- orthorhombic Ti2CrCN2 (Immm, no. 71), (001) face, 13.3 Å slab: DFT (PBEsol) computed electronic band gap 0.00 eV
- rhombohedral TiTe2 (titanium ditelluride) (R-3m, no. 166), two-dimensional (2D) nanosheet, 1L: DFT (r2SCAN) computed electronic band gap 0.00 eV [measured: bulk TiTe2 (P-3m1): band gap = 0 eV (metallic, no gap)]
- PtPd3Bi8 (R-3), (0001) surface, 3.9 Å film: DFT (PBEsol) computed electronic band gap 0.00 eV
- orthorhombic Cs2CaCl2IBr (Cmcm, no. 63): PBE0 computed electronic band gap 5.99 eV
- Nb3MoRu2 (Cmmm), (100) surface, 8.9 Å film: hybrid DFT (HSE06) computed electronic band gap 0.00 eV
- PtSe (Fm-3m): hybrid DFT (HSE06) computed electronic band gap 0.00 eV
- tetragonal La2Pd2Sn (P4/mbm, no. 127), (100) face, 7.8 Å slab: hybrid DFT (HSE06) computed electronic band gap 0.00 eV
- tetragonal NbRuCu (I4mm, no. 107): hybrid DFT (HSE06) computed electronic band gap 0.00 eV
- ZrCuAl (P-6m2), (11-20) surface, 6.3 Å film: hybrid DFT (HSE06) computed electronic band gap 0.00 eV
- rhombohedral TiNb3CN3 (R3m, no. 160): hybrid DFT (HSE06) computed electronic band gap 0.00 eV
- Ti6Sn2O (Fm-3m): PBEsol+DMFT computed electronic band gap 0.00 eV
- monoclinic K2SnBr4 (C2/m, no. 12), (100) face, 6.2 Å slab: HSEsol computed electronic band gap 3.47 eV